Simulation summary

Experiment gives undoped NiWO4 (monoclinic wolframite, P2/c) a band gap of 3.0 eV (powder, 300 K, optical absorption). With HISS, we obtain for a gallium-for-tungsten substitution in NiWO4 (nickel(II) tungstate) (space group P2/c) (substitution level 1/4) (remark: not the ground state) a calculated widest gap near the Fermi level of 1.840 eV, a calculated gap between filled and empty levels of 1.840 eV, a net spin moment of the cell of 5 μB and a largest spin moment on one atom of 1.755 μB.